Computed values

[PBE+D3(BJ)] LiAuI4 (P2_1/c): lattice constant a = 7.056 Å, b = 4.263 Å, c = 14.29 Å, crystallographic density Dx = 6.167 g/cc, ⟨dNN⟩ = 2.714 Å, lattice angle β of the conventional cell = 117.0 deg [experiment: a = 7.1, b = 4.339 Å (diffraction, on the paper's own axes)]
[r2SCAN] NaLi2Sc3N3Cl3 (Cm), (010) facet, 5.0 Å film: ionization potential = 5.00 eV
[PBEsol] TiHfCN (R3m), (11-20) facet, 4.7 Å film: average DOS within approximately ±0.2 eV of the Fermi level = 0.366 states/eV per atom
[PBE+D3(BJ)] CuPt-ordered In2PAs (R3m), (11-20) facet, 6.3 Å film: ionization potential = 4.97 eV
[PBEsol] Pu2C3-type dilanthanum tricarbide, neutral vacancy on the La sublattice, 40-atom cell, La-rich (remark: doubtful: it includes the strain energy of another functional's geometry): E_form = 2.69 eV
[PBEsol] AgSn2 (I4/mmm), (110) surface, 11.4 Å film: surface formation energy = 0.59 J m⁻²
[PET-OMat-S (machine-learned potential)] Hf5TiN6 (P-3m1), Ta-for-Hf substitution (site 2 of 3), 1 in 20: ΔE_sub = 1.67 eV
[PBEsol] Ag2Ni3Sn2 (C2/m), (001) facet, 10.0 Å film: workfunction = 4.34 eV
[RPBE] HfMoC (P3m1), (11-20) facet, 4.7 Å film: workfunction = 3.26 eV
[PBE] L10 NiFe, (110) facet, 10.5 Å film: average DOS within approximately ±0.2 eV of the Fermi level = 0.847 states/eV per atom, spin polarisation near the Fermi level = -60.45 %, maximum atom-resolved spin moment = 2.934 μ_B
[r2SCAN] VNbC2 (P-6m2), (11-20) facet, 5.9 Å film: average DOS within approximately ±0.2 eV of the Fermi level = 0.466 states/eV per atom, spin polarisation near the Fermi level = 21.22 %, maximum atom-resolved spin moment = 0.716 μ_B
[WC] Sc3AlN4 (C2/m), neutral N vacancy (next to 1 Al and 5 Sc), 32-atom cell, from the pure elements (remark: doubtful: it includes the strain energy of another functional's geometry): E_form = 4.11 eV
[optB88-vdW] GeSi5 (Pm) (remark: doubtful: it includes the strain energy of another functional's geometry): formation enthalpy = 0.03 eV/atom
[PBE] β-cristobalite silicon(IV) oxide (I-42d), neutral vacancy on the Si sublattice, under +1% of biaxial strain in the (001) plane, 24-atom cell: net spin magnetisation per cell = 4 μ_B
[PBE] CsCNS (Pnma), Sb-for-S substitution, 12.5% Sb: net spin magnetisation per cell = 1 μ_B, maximum atom-resolved spin moment = 0.107 μ_B
[r2SCAN] Hf4C3N (R-3m) (remark: doubtful: it includes the strain energy of another functional's geometry): formation enthalpy = -1.38 eV/atom
[r2SCAN] Si3GeCSn (P1): effective mass of electrons = 0.23 m0
[PBEsol] Zr2PtNiSn2 (R3m), neutral antisite Ni on the Sn sublattice (10-fold site), 24-atom cell: mean radial displacement of the defect's first coordination shell (positive outward) = -0.036 Å, maximum atomic displacement in the host lattice = 0.094 Å
[PBEsol] InBAs2 (R3m): average DOS within approximately ±0.2 eV of the Fermi level = 0.128 states/eV per atom
[PBE+D3(BJ)] NiBr2 (R-3m), sheet, 3 layers: net magnetic moment μ = 0.67 μB/atom
[PBE] wurtzite aluminium arsenide, (11-20) facet, 8.1 Å film: ⟨dNN⟩ = 2.445 Å, geometric slab thickness excluding atomic radii = 6.500 Å, smallest interatomic separation = 2.424 Å
[PBE+D3] In3NAsSb (P3m1), neutral N self-interstitial, 24-atom cell: average DOS within approximately ±0.4 eV of the Fermi level = 0.255 states/eV per atom
[LDA] MoSeTe (P3m1), 2D sheet, 1 layer (remark: doubtful): ionization potential = 5.59 eV
[r2SCAN] SnPbSi4C5Ge (Cm): atomic volume = 13.8 A^3/atom
[PBE] InAlPAs (Pmn21): atomic volume = 24.9 A^3/atom
[LDA] ZrN (P63/mmc), (10-10) surface, 11.1 Å film: average DOS within approximately ±0.2 eV of the Fermi level = 0.402 states/eV per atom
[PBEsol] SiGe (P1), neutral vacancy on the Ge sublattice (site 6 of 6), 24-atom cell, Ge-rich: E_form = 2.27 eV
[r2SCAN] B2 ScAg (Pm-3m), neutral Sc vacancy, 32-atom cell: average DOS within approximately ±0.4 eV of the Fermi level = 0.810 states/eV per atom
[r2SCAN] ThCr2Si2-type BaRu2As2, (101) facet, 4.0 Å film (remark: doubtful: it includes the strain energy of another functional's geometry): surface formation energy = 1.29 J m⁻²
[PBE] 3R-WS2 (R3m), sheet, 1 layer: ionization potential = 5.68 eV [experiment: WS2 (R3m): ionisation energy = 5.74 eV (film, 1 layer)]
[PBE] Mg4MnO5 (R-3m), neutral Mg vacancy (site 1 of 2), 40-atom cell: mean radial displacement of the defect's first coordination shell (positive outward) = 0.214 Å, maximum atomic displacement in the host lattice = 0.355 Å
[PET-OMAD-S (machine-learned potential)] Cd2HgSSe2 (Imm2) (remark: without LO-TO splitting): highest-frequency Γ mode without LO–TO splitting = 252 cm-1